{"compound": "LiI", "space_group": "Fm-3m", "method": "r2SCAN+SOC", "cell volume per atom [A^3/atom]": 27.3, "experiment": "volume 27.00 Å³/atom (diffraction)"}
{"compound": "Ti3WSi8", "space_group": "Amm2", "method": "DFT-PBE", "cell volume per atom [A^3/atom]": 14.3}
{"compound": "Ta3W2C5", "space_group": "I4/mmm", "system": "+1.6% biaxial strain in the (001) plane", "method": "DFT-PBE", "unit cell dimension a [angstrom]": 3.187, "unit-cell edge length c [angstrom]": 22.09, "ρ_calc [g/cm³]": 14.37, "mean NN distance [angstrom]": 2.199, "minimum distance from W to its nearest neighbors [angstrom]": 2.206, "maximum distance from W to its first-shell neighbors [angstrom]": 2.253}
{"compound": "Mn6O", "space_group": "P-31m", "system": "+0.5% uniaxial strain along [0001]", "method": "DFT-r2SCAN", "D(E) averaged from about 0.2 eV below to about 0.2 eV above EF [states/eV per atom]": 1.035, "energy relative to the unstrained structure [meV per atom]": 0.259, "σ (uniaxial, tension positive) [GPa]": 1.623}
{"compound": "Ge2Sb2Se5", "space_group": "Cm, no. 8", "method": "revTPSS", "calculated bandgap [eV]": 0.23}
{"compound": "TiSi4C5", "space_group": "I-4m2, no. 119", "method": "GFN1-xTB (tight binding)", "directionally averaged hole effective mass (harmonic mean) [m0]": 1.096}
{"compound": "InAg7O4 (indium silver oxide)", "space_group": "C2/m, no. 12", "system": "biaxial ε∥ = +0.75%, (001) plane", "method": "DFT-PBEsol", "energy relative to the unstrained structure [meV per atom]": 0.098, "average of the two in-plane principal stresses (tension taken as positive) [GPa]": 0.122}
{"compound": "KBiTi2O6 (potassium bismuth titanium oxide)", "space_group": "I-42m, no. 121", "method": "DFT-PBEsol", "formation energy from the elements [eV/atom]": -2.48}
{"compound": "ZrS2 (zirconium sulfide)", "system": "two-dimensional (2D) nanosheet, -2% equibiaxial in-plane strain", "method": "HSE06@PBE", "E_vac − E_CBM [eV]": 4.92}
{"compound": "NbNi3 intermetallic", "space_group": "Pm-3m, no. 221", "method": "DFT-PBE", "ρ_calc [g/cm³]": 8.938, "mean NN distance [angstrom]": 2.605, "unit cell dimension a [angstrom]": 3.683, "average distance from the Ni site to its 12 nearest neighbors [angstrom]": 2.605}
{"compound": "ordered SnS1.75Se0.25", "space_group": "R3m, no. 160", "method": "MACE-MPA-0 (machine-learned potential)", "cell volume per atom [A^3/atom]": 24.3}
{"compound": "SnGeSiN4", "space_group": "Pm, no. 6", "method": "DFT-PBEsol", "cell volume per atom [A^3/atom]": 12.9}